vdW-DF2 predicts that TiCu2Al in Fm-3m (+3% uniaxial strain along [110]) (remark: without LO-TO splitting) has an ω_max(Γ) of 259 1/cm. PBEsol gives Al1 Ga2 N3 in P3m1, #156 a cell volume per atom of 11.1 A^3/atom. Experimentally, CuGaSe2 (chalcopyrite, I-42d) at ambient pressure has a bulk modulus of 71 GPa. PBEsol predicts that chalcopyrite copper gallium selenide in I-42d, #122 (under an applied pressure of 2 GPa) has a K_0 of 80 GPa. r2SCAN+D3(BJ)-ATM gives YAgSe2 in C2/m a direction-averaged hole mass m_h (harmonic mean) of 0.396 m0. SevenNet-0+D3(BJ) (machine-learned potential) gives Br2 H3 I1 Se3 Th3 in Cm, #8 a formation energy of -1.52 eV atom⁻¹. PBEsol gives ordered NaLiZnSe0.5S1.5 in Cm, #8 a polycrystalline shear wave velocity of 2.689 km/s and a Debye temperature from elastic constants of 336.2 K. LDA gives Al5 As1 N2 P2 in Imm2, #44 an electron band mass of 0.37 m0. MS0 gives ordered In0.75Ga0.25P0.75Sb0.25 in Pmm2, #25 (remark: doubtful: it includes the strain energy of another functional's geometry) a formation energy of -0.19 eV atom⁻¹. LDA predicts that MgPbSe2 in P-3m1 has a cell volume per atom of 23.8 A^3/atom. PBEsol gives ordered Mg0.6Zn0.4O in R-3m, #166 a static ε_r of 14.9. optB88-vdW gives ordered Mg0.25Cd0.75S0.5Te0.5 in Pm, #6 (in the MgZn3S2Te2 lattice) a calculated VBM–CBM gap of 0.93 eV. r2SCAN predicts that V1 W1 in R-3m, #166 (4/4 superlattice) has a basal-plane ρ_e-ph at 300 K of 10.27 μΩ-cm, a phonon resistivity ρ_ph parallel to c at T = 300 K of 9.425 μΩ-cm, an electron-phonon coupling parameter of 0.410 and a mean free path l_e of conduction electrons at 300 K of 7.500 nm. optB88-vdW gives Ta1 Zn3 in P-6m2, #187 (in the TaAu3 lattice) a D(E) averaged from about 0.2 eV below to about 0.2 eV above E_F of 0.575 states/eV per atom and an average v_F of 5.043 10⁵ m/s. LAK gives Br1 Cl4 Cs2 I1 Sn1 in I4mm, #107 a calculated VBM–CBM gap of 1.90 eV. r2SCAN+rVV10 predicts that Ga1 I1 O6 Si1 in P312, #149 has a formation energy of -1.38 eV atom⁻¹. PBEsol gives anti-NiAs-type niobium mononitride (under uniaxial strain of -1.6% in the [0001] direction) (remark: without LO-TO splitting) an ω_max(Γ) of 680 1/cm. r2SCAN predicts that Hg4SnPb3S4 in P3m1 has a direction-averaged hole mass m_h (harmonic mean) of 0.753 m0 and an alloy formation enthalpy from the P3m1 parent compounds HgSnS and HgPbS of -5.435 meV atom⁻¹. CHGNet 0.3.0 (machine-learned potential) gives C1 Ga4 N2 O1 in I-42m, #121 a cell volume per atom of 12.2 A^3/atom. PBEsol gives Ti3Ir2ZnGaAl2 in Amm2 a formation energy of -0.63 eV atom⁻¹. LDA gives B11 TiCu (biaxial ε_∥ = +3%, (110) plane) a lowest zone-centre optic mode frequency (negative when imaginary) of 162.1 1/cm. HSE06 predicts that As2 Ba1 Ge1 O8 in C2/m, #12 ((001) biaxial strain, ε_∥ = +1%, ε_⊥ = 0) has a calculated VBM–CBM gap of 4.99 eV. r2SCAN predicts that AlBAsSb in R3m (at 8 GPa) has a D(E) averaged from about 0.2 eV below to about 0.2 eV above E_F of 0.266 states/eV per atom and an average v_F of 10.47 10⁵ m/s. LDA predicts that ordered CaSe0.5Te0.5 in P-6m2, #187 has a cell volume per atom of 33.6 A^3/atom. Experimentally, unstrained Ce1 Cu1 Ge1 (P63/mmc) has a volume of 21.15 Å³/atom (diffraction). HSE06 predicts that Ce1 Cu1 Ge1 in P6_3/mmc, #194 (biaxial ε_∥ = -0.8%, (0001) plane) has a cell volume per atom of 21.3 A^3/atom. MGGAC predicts that Be1 Hg3 Te4 in P3m1, #156 has an electron band mass of 0.10 m0. r2SCAN+rVV10 predicts that Co1 Mo1 W2 in Ama2, #40 has a cell volume per atom of 14.5 A^3/atom. r2SCAN predicts that Ta1 Ti1 W2 in C2/m, #12 has a formation energy of -0.02 eV atom⁻¹. r2SCAN gives Au1 Pd3 in I4/mmm, #139 (in the AuCu3 lattice) an in-plane ρλ product of 6.502 10⁻¹⁶ Ω m² and a ρλ figure of merit for c-axis transport of 7.134 10⁻¹⁶ Ω m². r2SCAN+D3(BJ)+SOC predicts that Br1 C1 Cu1 O1 in Pmn2_1, #31 has a calculated VBM–CBM gap of 2.54 eV. rSCAN predicts that Sc2HfInC in P4/mmm has a calculated VBM–CBM gap of 0.00 eV. PBEsol predicts that Mg2SiGeAs4 in I-4 has a K_0 of 59 GPa. PBEsol gives zinc tin trioxide (ZnSnO3) in Pnma, #62 a formation energy of -1.56 eV atom⁻¹.